Hf₃O₈Sn (P2, #3) | HSE | calculated least direct gap 5.63 eV
GeO₄Sr₂ (P2₁/c, #14) | HSE | calculated least direct gap 5.61 eV
Bi₂GeTe₄ (R3̄m, #166) | HSE | calculated least direct gap 0.83 eV; vs measured: band gap 0.23 eV
B₂GeMgO₆ (R3̄, #148) | HSE | calculated least direct gap 6.75 eV
K2NiF4-type AlCaNdO₄ (I4mm, #107) | HSE (remark: 4f levels left out) | calculated least direct gap 5.16 eV | calculated band gap with spin-orbit coupling 4.61 eV
Zn5Se4S (R3m) | r²SCAN | calculated least direct gap 1.89 eV; vs measured: ZnS0.2Se0.8 (P63mc): band gap 2.84 eV (nanostructure, UV-vis absorption edge)
Ga₂Sb₂Sr (P2/m, #10) | HSE | calculated least direct gap 0.60 eV
BiO₄Te (Cc, #9) | HSE | calculated least direct gap 3.90 eV
Lu₂O₂Se (P3̄m1, #164) | HSE | calculated least direct gap 3.11 eV
O₆Sc₂W (P4₂/mnm, #136) | HSE | calculated least direct gap 3.95 eV | calculated band gap with spin-orbit coupling 3.86 eV
KNa₂Sb (Fm3̄m, #225) | HSE | calculated least direct gap 1.41 eV; vs measured: band gap 1.0 eV (cubic, p-type photocathode)
ordered Hg₀.₅Zn₀.₅Se₀.₅S₀.₅ (R3m, #160) | HSE | calculated least direct gap 0.76 eV | density 6.40 g/cm³ | energy above competing phases 95 meV/atom
ordered Mg₀.₅Cd₀.₂₅Zn₀.₂₅S (Pmn2₁, #31) | HSE | calculated least direct gap 3.60 eV
BiTaO4 (Pnna) | HSE06+D3 | calculated least direct gap 4.59 eV | density 9.33 g/cm³ | energy above competing phases -33 meV/atom; vs measured: BiTaO4 (P-1): band gap 2.77 eV (powder, UV-visible diffuse reflectance); BiTaO4 (phase not stated): density 9.149 g/cm³ (from XRD lattice parameters)
OPb₂Se (Pmmn, #59) | r²SCAN | calculated least direct gap 1.50 eV
As₂InK₂Na (Ibam, #72) | HSE | calculated least direct gap 1.32 eV | density 3.42 g/cm³ | energy above competing phases -48 meV/atom; vs measured: As2InK2Na (orthorhombic): density 3.461 g/cm³ (calculated from X-ray cell)